Hf<sub>4</sub>AlN<sub>3</sub> [P6<sub>3</sub>/mmc]
functional: PET-OMat-S (machine-learned potential)
remark: without LO-TO splitting
highest zone-center phonon frequency: 537 cm⁻¹

Ba<sub>2</sub>InNbO<sub>6</sub> (barium indium niobate) [P4/mmm], +2% biaxial strain parallel to (001)
functional: DFT (PBEsol)
remark: without LO-TO splitting
highest zone-center phonon frequency: 760 cm⁻¹

Cd<sub>3</sub>ZnS<sub>4</sub> [P-43m]
functional: DFT (PBEsol)
remark: without LO-TO splitting
highest zone-center phonon frequency: 298 cm⁻¹

rhombohedral tetraaluminium tricarbide
functional: revPBE
remark: without LO-TO splitting
highest zone-center phonon frequency: 845 cm⁻¹
measured: highest zone-centre phonon 864.4 cm⁻¹ (powder, Raman)

Mo3ZrNb2N6 [P3m1]
functional: PET-OMat-S (machine-learned potential)
remark: without LO-TO splitting
highest zone-center phonon frequency: 607 cm⁻¹

hexagonal hafnium diboride
functional: vdW-DF-cx
remark: without LO-TO splitting
highest zone-center phonon frequency: 818 cm⁻¹

In<sub>3</sub>GaAs<sub>4</sub> [P-43m]
functional: DFT (PBE)
remark: doubtful; without LO-TO splitting
highest zone-center phonon frequency: 209 cm⁻¹

SnPb<sub>2</sub>Si<sub>3</sub>Ge<sub>6</sub> [P31m], -1.6% biaxial strain parallel to (0001)
functional: PET-OMat-S (machine-learned potential)
remark: without LO-TO splitting
highest zone-center phonon frequency: 344 cm⁻¹